First-principles data

compound	space group	method	atomic volume [Å3/atom]	experimental value
HgTe	F-43m	Stillinger-Weber (force field)	33.7	volume 33.70 Å³/atom (diffraction)
SbS2	C2/m	optB86b-vdW	23.0	-
intermetallic Ta4V3	P6/mmm	r2SCAN	16.2	-
zinc-blende gallium mononitride	-	LDA	11.2	GaN (P63mc): volume 11.52 Å³/atom (diffraction)